First-principles data

Within r²SCAN, α-MnS [Fm-3m] is found to have a bulk modulus K of 84 GPa. In experiments on it, the bulk modulus is 72 GPa.

TaTi$_2$Si$_2$ [#127] was studied in r²SCAN, where its bulk modulus K equals 175 GPa.

Within r2SCAN+rVV10, Rb$_2$P$_2$S$_6$ [#71] is found to have a bulk modulus K of 15 GPa.

GaZn$_2$Mn [#123] was studied in r²SCAN, where its bulk modulus K equals 91 GPa.

half-Heusler MgLiP [#216] was studied in r2SCAN+rVV10, where its bulk modulus K equals 58 GPa.

MnMgTe$_2$ [#115] was studied in r²SCAN, where its bulk modulus K equals 39 GPa.

ScCl$_3$ [#12] was studied in r2SCAN+rVV10, where its bulk modulus K equals 17 GPa.

CoZr$_5$ [#63] was studied in r²SCAN, where its bulk modulus K equals 102 GPa.

Fe7Ni3 [P4/mmm] was studied in r²SCAN, where its bulk modulus K equals 183 GPa.

gamma′-GaNi$_3$ was studied in r²SCAN, where its bulk modulus K equals 203 GPa.

Cd2GeSiAs4 [I-4] was studied in r²SCAN, where its bulk modulus K equals 65 GPa.

Hf$_8$MnTe$_6$ [#59] was studied in r2SCAN+rVV10, where its bulk modulus K equals 68 GPa.

Within r²SCAN, ZrNi$_4$Cu$_3$O$_{12}$ [#204] is found to have a bulk modulus K of 237 GPa.

Sc$_4$SbTe$_3$ [#139] was studied in r2SCAN+rVV10, where its bulk modulus K equals 70 GPa.

Within r2SCAN+rVV10, Na$_2$Cs$_2$B$_{10}$O$_{17}$ [#15] is found to have a bulk modulus K of 43 GPa.

alpha-AlF3 [R-3c] was studied in r²SCAN, where its bulk modulus K equals 47 GPa. In experiments on it, the bulk modulus is 53.06 GPa (powder, 295 K, diamond-anvil X-ray diffraction).

ZrCa$_2$F$_8$ [#121] was studied in r²SCAN, where its bulk modulus K equals 91 GPa.

V$_{10}$BaO$_{15}$ [#64] was studied in r2SCAN+U, where its bulk modulus K equals 174 GPa.

InKF$_4$ [#63] was studied in r²SCAN, where its bulk modulus K equals 41 GPa.

Within r2SCAN+rVV10, MgCaSi [#62] is found to have a bulk modulus K of 54 GPa.

Within r²SCAN, Ti$_3$P [#86] is found to have a bulk modulus K of 150 GPa.

Within GGA-PBEsol, ordered Zr$_{0.75}$Ti$_{0.25}$N [#166] is found to have a bulk modulus K of 273 GPa.

GaNiLa$_2$ [#11] was studied in r²SCAN, where its bulk modulus K equals 57 GPa.

Within r²SCAN, Fe$_4$MnHf [#216] is found to have a bulk modulus K of 135 GPa.

Cs$_2$Te$_2$ [#194] was studied in r2SCAN+rVV10, where its bulk modulus K equals 11 GPa.

Within r2SCAN+rVV10, Ba3P14 [P21/c] is found to have a bulk modulus K of 26 GPa.

Within r²SCAN, Ga$_3$Cu$_3$SiSe$_8$ [#81] is found to have a bulk modulus K of 58 GPa.

Be$_3$ZnO$_4$ [#121] was studied in r²SCAN, where its bulk modulus K equals 202 GPa.

Mg$_3$BO$_3$F$_3$ [#176] was studied in r2SCAN+rVV10, where its bulk modulus K equals 119 GPa.

MnK$_6$S$_4$ [#186] was studied in r²SCAN, where its bulk modulus K equals 25 GPa.

Within r²SCAN, Ni2In-type Mg$_2$Ge is found to have a bulk modulus K of 56 GPa. In experiments on Mg2Ge (Fm-3m), the bulk modulus is 54.6 GPa (Voigt average from measured stiffnesses).

BeCd$_3$S$_4$ [#121] was studied in r2SCAN+rVV10, where its bulk modulus K equals 71 GPa.